r²SCAN+U gives MnO₄₈Si₁₆W₇ (C2) a volume of 12.2 Å³ per atom.

r²SCAN+rVV10 predicts that Bi₃InTe₆ (bismuth indium telluride) (R3m) has a volume of 34.0 Å³ per atom.

DFT (r2SCAN) gives FNbO₄Zr (Cc) a volume of 12.8 Å³ per atom.

DFT (r2SCAN) gives Mn₂ZnN (manganese zinc nitride) (Cmcm) a volume of 11.8 Å³ per atom.

DFT (r2SCAN) predicts that Ge₂Li₄N₆Sr₃ (C2/m) has a volume of 12.9 Å³ per atom. In the lab, it shows a volume of 12.94 Å³/atom (diffraction).

DFT (r2SCAN) predicts that intermetallic Ti₂CoNi₅ (Cmcm) has a volume of 11.4 Å³ per atom.

DFT (r2SCAN) predicts that Cu₂₄FeS₃₂Sn₄W₃ (I4̄2m) has a volume of 18.7 Å³ per atom.

DFT (r2SCAN) gives PrCo4B (P6/mmm) a volume of 12.9 Å³ per atom. Experimentally, it has a volume of 13.02 Å³/atom (diffraction).

DFT (r2SCAN) predicts that Gd₃Y₅O₁₂ (gadolinium yttrium oxide) (P1) has a volume of 15.2 Å³ per atom.

r²SCAN+rVV10 gives Y₃ScO (yttrium scandium oxide) (Pm3̄m) (spin-restricted) a volume of 22.9 Å³ per atom.

DFT (r2SCAN) predicts that Sc₆Se₅ (scandium selenide) (C2/m) has a volume of 21.2 Å³ per atom.

DFT (r2SCAN) predicts that GaInSeSiTe (P3m1) has a volume of 28.8 Å³ per atom.

r²SCAN+U gives MgFeTi₄O₁₀ (magnesium iron titanium oxide) (Amm2) a volume of 11.5 Å³ per atom.

r²SCAN+rVV10 predicts that AgCd₂InSe₄ (silver cadmium indium selenide) (I4̄2m) has a volume of 28.0 Å³ per atom.

DFT (r2SCAN) predicts that intermetallic Co₄In₃Sn (R3̄m) has a volume of 15.0 Å³ per atom.

DFT (r2SCAN) predicts that HfZr₈Nb₇C₁₆ (hafnium zirconium niobium carbide) (P1̄) has a volume of 12.2 Å³ per atom.